Within GGA-PBE, D023 MnPd3 in I4/mmm (spins alternating (110) planes) is found to have a volumetric mass density of 10.29 g/cm3 and an average nearest-neighbor distance of 2.768 Å.
Al5P2As2Sb in I-4m2 was studied in DFT-LDA, where its volumetric mass density equals 3.435 g/cm3, its average nearest-neighbor distance equals 2.427 Å, its length of lattice vector a equals 4.004 Å, its c-axis lattice parameter equals 28.25 Å and its average of the 4 shortest interatomic distances from the Al site equals 2.452 Å.
Within rVV10, PbCl2 in P63mc is found to have a volumetric mass density of 5.328 g/cm3, an average nearest-neighbor distance of 2.968 Å, a length of lattice vector a of 4.792 Å, a c-axis lattice parameter of 8.717 Å and an average of the 3 shortest interatomic distances from the Cl site of 2.998 Å. Experimentally, PbCl2 (cotunnite, Pnma) has a density of 5.85 g/cm³.
rock-salt ZrN in Fm-3m (-1.2% biaxial strain in the (001) plane) was studied in r²SCAN, where its volumetric mass density equals 7.377 g/cm3, its average nearest-neighbor distance equals 2.266 Å, its shortest N–neighbor distance in the first coordination shell equals 2.266 Å, its longest N–X distance (X = first-shell neighbor) equals 2.306 Å and its εzz (z normal to the (001) plane) equals 0.532 %. In the lab, unstrained ZrN (Fm-3m) shows a density of 7.32 g/cm³ (theoretical density).
Within PBE+D3(BJ), HfSnP2Cl2 in Pm is found to have a volumetric mass density of 5.451 g/cm3, an average nearest-neighbor distance of 2.432 Å, a length of lattice vector a of 5.194 Å, a cell length b of 3.327 Å, a c-axis lattice parameter of 7.608 Å and a lattice parameter β (conventional cell) of 94.86 degrees.
Ti3Si3N8 in R3 was studied in GGA-PBEsol, where its volumetric mass density equals 3.653 g/cm3, its average nearest-neighbor distance equals 1.783 Å, its length of lattice vector a equals 9.484 Å, its c-axis lattice parameter equals 5.950 Å and its average of the 4 shortest interatomic distances from the Ti site equals 1.896 Å.
Within GGA-PBE, Al6Te7 in P21/m is found to have a volumetric mass density of 4.972 g/cm3, an average nearest-neighbor distance of 2.758 Å, a length of lattice vector a of 9.536 Å, a cell length b of 4.182 Å, a c-axis lattice parameter of 17.91 Å and a lattice parameter β (conventional cell) of 99.29 degrees.
Within GGA-PBE, InAl3B2N6 in P3m1 is found to have a volumetric mass density of 4.209 g/cm3, an average nearest-neighbor distance of 1.752 Å, a length of lattice vector a of 3.025 Å, a c-axis lattice parameter of 15.00 Å and an average of the 4 shortest interatomic distances from the In site of 2.081 Å.
Within GGA-PBEsol, pyrite-type PtSb2 in Pa-3 is found to have a volumetric mass density of 10.82 g/cm3, an average nearest-neighbor distance of 2.676 Å, a length of lattice vector a of 6.458 Å and an average of the 6 shortest interatomic distances from the Pt site of 2.676 Å. When it is measured, the density is 10.91 g/cm³ (geversite, from X-ray cell) and a = 6.43 Å (powder X-ray diffraction with silicon standard).
Within PBE+D3(BJ), WSn2ReS8 in P3m1 is found to have a volumetric mass density of 6.117 g/cm3, an average nearest-neighbor distance of 2.495 Å, a length of lattice vector a of 3.385 Å, a c-axis lattice parameter of 23.64 Å and an average of the 6 shortest interatomic distances from the Sn site of 2.553 Å.
GaIn3N4 in P3m1 was studied in GGA-PBEsol, where its volumetric mass density equals 6.747 g/cm3, its average nearest-neighbor distance equals 2.072 Å, its length of lattice vector a equals 3.448 Å, its c-axis lattice parameter equals 11.24 Å and its average of the 4 shortest interatomic distances from the In site equals 2.138 Å.
TaSi2 in I4/mmm was studied in GGA-PBEsol, where its volumetric mass density equals 9.125 g/cm3, its average nearest-neighbor distance equals 2.665 Å, its length of lattice vector a equals 3.253 Å, its c-axis lattice parameter equals 8.154 Å and its average of the 10 shortest interatomic distances from the Ta site equals 2.684 Å. Experiment gives TaSi2 (P6222) a density of 9.2 g/cm³.